Simulation summary

Formula & Space group & System & observed & Functional & Result \\
\hline
Mo₂S₈TaW & P3m1 & on the lattice of TaWV2S8 & - & rVV10 & frequency of the lowest Γ-point optical mode (negative values denote imaginary frequencies) 18.35 cm^-1 \\
Zn4OTeS2 & P-42m & - & - & PBEsol & mean atomic volume 19.0 A^3/atom \\
Al₃Fe₂Ru & P4/mmm & - & - & PBEsol & DOS near E_F (about ±0.4 eV) 0.992 states/eV per atom; spin polarization near the Fermi level -44.64 %; highest Γ-point phonon frequency of the simulation cell 379.5 cm^-1; largest on-site spin moment 0.809 Bohr magnetons \\
NbNi & P4/mmm & on the lattice of VNi & - & HISS & DOS near E_F (about ±0.2 eV) 0.404 states/eV per atom; spin polarization near the Fermi level 14.92 %; largest on-site spin moment 0.334 Bohr magnetons \\
As₂Ga₃In₃P₂Sb₂ & Cm & - & - & r2SCAN & mean atomic volume 26.5 A^3/atom \\
BrHIY & P6₃mc & -2% uniaxial strain along [0001] & - & HSE06+D3 & theoretical band gap E_g 4.07 eV \\
Sn2TiS3Se3 & P3m1 & - & - & HSE06+D3(BJ) & theoretical minimum vertical band gap 1.066 eV; hole conductivity effective mass (directional harmonic mean) 0.252 m₀; Hill-averaged shear modulus G_H 28.26 GPa; modulus of elasticity (Hill average) 69.79 GPa; second-order elastic constant C11 140.0 GPa; second-order elastic constant C12 34.17 GPa \\
CN₂Nb₂Ti & P3̄m1 & - & - & r2SCAN+SOC & DOS near E_F (about ±0.2 eV) 0.440 states/eV per atom \\
CGe₂SnTi₂ & I4̄m2 & on the lattice of SnSi2CGe2 & - & r2SCAN & frequency of the lowest Γ-point optical mode (negative values denote imaginary frequencies) 14.14 cm^-1 \\
Fr₄P₂Zn & R3̄m & - & - & HSE06 & theoretical band gap E_g 0.89 eV \\
B₂PSb & R3m & +0.5% uniaxial strain along [0001] & - & r2SCAN & average lateral strain -0.057 % \\
Mg4SnSiO8 & F-43m & - & - & HSE06 & theoretical band gap E_g 5.05 eV \\
Sc2SeTe & R-3m & - & - & SCAN & DOS near E_F (about ±0.2 eV) 0.557 states/eV per atom; mean Fermi velocity ⟨v_F⟩ 3.334 10⁵ m/s \\
Al₆AsN₂P₂Sb & P1 & - & - & PBEsol & DOS near E_F (about ±0.4 eV) 0.098 states/eV per atom \\
AgZr & P3̄m1 & - & AgZr (P4/nmm): volume = 19.85 Å³/atom (diffraction) & PBEsol & mean atomic volume 19.3 A^3/atom \\
CdS & P4₂/mnm & - & CdS (P63mc): static permittivity = 8.9 (300 K) & r2SCAN+D4 & static dielectric constant κ 8.4 \\